First-principles data

[DFT (LDA)] face-centered cubic tantalum: V/N = 18 Å³/atom [measured: Ta (P-421m): volume 18.44 Å³/atom (295 K, diffraction)]
[SevenNet-l3i5+D3(BJ) (machine-learned potential)] MgHgZnS3 in Imm2, No. 44: V/N = 22 Å³/atom
[MS-B86bl] Co5Al in P4/mmm, No. 123: V/N = 11 Å³/atom
[PET-OMAD-S (machine-learned potential)] Cd6LaSc in P4/mmm, No. 123: V/N = 22 Å³/atom
[DFT (PBEsol)] Zr7C3N4 in R-3m, No. 166: V/N = 12 Å³/atom
[PET-OMAD-S (machine-learned potential)] IrPdGe in P4/nmm, No. 129, -1% biaxial strain in the (100) plane: V/N = 15 Å³/atom
[DFT (PBEsol)] TlInMnSnI6 in R3, No. 146: V/N = 39 Å³/atom
[rev-vdW-DF2] Sb4SSe3Te2 in R3m: V/N = 28 Å³/atom
[rVV10] CFN in P4/nmm, No. 129: V/N = 17 Å³/atom
[r2SCAN+D3(BJ)] WMoAs2Br2 in P3m1, No. 156, +2% biaxial strain in the (0001) plane: V/N = 21 Å³/atom
[MACE-MPA-0 (machine-learned potential)] BaPbHf2O6 in Pmm2, No. 25: V/N = 15 Å³/atom
[DFT (r2SCAN)] SrY4S5 in R-3m: V/N = 22 Å³/atom
[MS1] RaSiCl6 in R-3, No. 148: V/N = 26 Å³/atom
[PET-OMAD-S (machine-learned potential)] Sc4CSeS2 in Cmme, No. 67: V/N = 17 Å³/atom
[DFT (PBEsol)] Cu3AsS4 in P-43m, No. 215, -2.4% biaxial strain in the (001) plane: V/N = 18 Å³/atom [measured: unstrained Cu3AsS4 (Pmn21): volume 18.27 Å³/atom (diffraction)]
[r2SCAN+D3(BJ)] C29H23OP in Cc, No. 9, at 2 GPa: V/N = 9 Å³/atom [measured: C29H23OP (Cc) at ambient pressure: volume 10.57 Å³/atom (273 K, diffraction)]
[OFR2] Ni2AuSn2 in P3m1, No. 156: V/N = 17 Å³/atom
[DFT (r2SCAN)] TaMo3Ir2Co2 in Fmm2, No. 42: V/N = 14 Å³/atom
[PET-OMat-S (machine-learned potential)] Sc3IrCuNiAl3 in P-62m: V/N = 17 Å³/atom
[DFT (r2SCAN)] Pt3Ni5Ge3Si5 in Cm, No. 8: V/N = 14 Å³/atom
[HISS] Cd7Cu in Cmmm, No. 65: V/N = 21 Å³/atom
[CHGNet 0.3.0 (machine-learned potential)] Zn5SeTe4 in Cm, No. 8, +2% uniaxial strain along [001]: V/N = 29 Å³/atom
[PET-OMat-S (machine-learned potential)] NpSn3 in P4/mmm, No. 123: V/N = 25 Å³/atom [measured: NpSn3 (Pm-3m): volume 24.77 Å³/atom (diffraction)]
[DFT (r2SCAN)] V2Ir5Mn in Amm2 (remark: doubtful): V/N = 14 Å³/atom
[PET-OMat-S (machine-learned potential)] Tm2PdPtP2 in P-4m2, No. 115: V/N = 20 Å³/atom
[PET-MAD-S 1.6 (machine-learned potential)] SnZn4Se5 in I4/mmm: V/N = 21 Å³/atom
[PET-OMAD-S (machine-learned potential)] Ba4In4AsP3 in Pm, No. 6: V/N = 30 Å³/atom
[PET-OMat-S (machine-learned potential)] CdMnSe2 in Cm, -0.8% biaxial strain in the (001) plane: V/N = 28 Å³/atom
[DFT (PBEsol)] Ga2Al5As2Sb5 in R3m, No. 160: V/N = 27 Å³/atom
[DFT (LDA)] Ta2WMoN4 in P3m1, at 8 GPa: V/N = 10 Å³/atom
[MACE-MPA-0 (machine-learned potential)] Sr2AgHgBi2 in P3m1, No. 156, +0.75% biaxial strain in the (0001) plane: V/N = 32 Å³/atom
[MACE-MPA-0 (machine-learned potential)] TiTaFeIr in F-43m, No. 216: V/N = 15 Å³/atom